When Mn2O3 (Pbca) is calculated with vdW-DF2, the net spin moment is 0.8 μB per atom. We ran DFT-r2SCAN on HoRh (Pm-3m) (remark: 4f moments left out) and found that its net spin moment is 0.0 μB per atom. We ran rev-vdW-DF2 on Y3Fe5O12 garnet and found that its net spin moment is 0.2 μB per atom. As measured, Y3Fe5O12 (Ia-3d) has a saturation moment per atom of 0.25 μB (garnet, single crystal, 5.5 K, vibrating sample magnetometry). We ran DFT-r2SCAN on Co3Al2Si3O12 garnet (remark: in its own antiferromagnetic order) and found that its net spin moment is 0.0 μB per atom.